- SnGeSi2O8 (P1): PBE V/N 17.7 Å³/atom
- delta′-niobium nitride(10-10), 10.3 Å film: rev-vdW-DF2 DOS within ~0.2 eV of EF 0.518 states/eV per atom
- Ga3P2As (I-4m2), (100) surface, 7.8 Å film: PBE ionization potential 5.10 eV
- rock-salt ZrN (Fm-3m), (001) surface, 20.5 Å film: optB88-vdW E_vac − EF 2.21 eV; vs observed: ZrN (Fm-3m): work function = 3.9 eV
- Rh (rhodium metal) (Fm-3m), neutral interstitial He atom, 27-atom cell, from the pure elements: r²SCAN E_f 5.16 eV
- Pt2GeSi(100) (Pmn21), 3.6 Å film: revPBE (remark: doubtful: it includes the strain energy of another functional's geometry) surface energy 0.73 J/m^2
- ScAlN2(100) (C2/m), 6.6 Å film: PBE ionization potential 3.99 eV
- SnSSe (P63mc), isolated sheet, 2 layers: HSEsol (remark: doubtful) ionization potential 6.90 eV
- InGaN2 (Pmn21): HSE06 theoretical band gap 1.39 eV; vs observed: In0.5Ga0.5N (alloy, wurtzite, P63mc): band gap = 1.75 eV (film, 295 K, optical absorption)
- In5GaTe5Se, isolated sheet: PBEsol ionization potential 5.49 eV
- Ti4Al2CN (P-3m1), (11-20) surface, 7.6 Å film: LDA E_vac − EF 3.37 eV
- Ge4H, sheet: HSE06 electron affinity (EA) 3.71 eV
- Sr2ZnWO6 (P21/c), (010) surface, 5.6 Å film: PBEsol electron affinity (EA) 2.14 eV
- Li4Rh2HgSi (R3m), Ga atom occupying a Si lattice site, 1 in 4: LDA energy of substitution 0.43 eV
- HfZrSi2O8 (I-4m2), neutral Si vacancy (site 1 of 2), 36-atom cell: WC net spin magnetization integrated over the cell 4 μ_B, highest spin magnetic moment among all atomic sites 0.807 μ_B
- B2NP (R3m): PBEsol (remark: doubtful: the gap is so narrow that the bands may be crossed or inverted) theoretical minimum vertical band gap 1.416 eV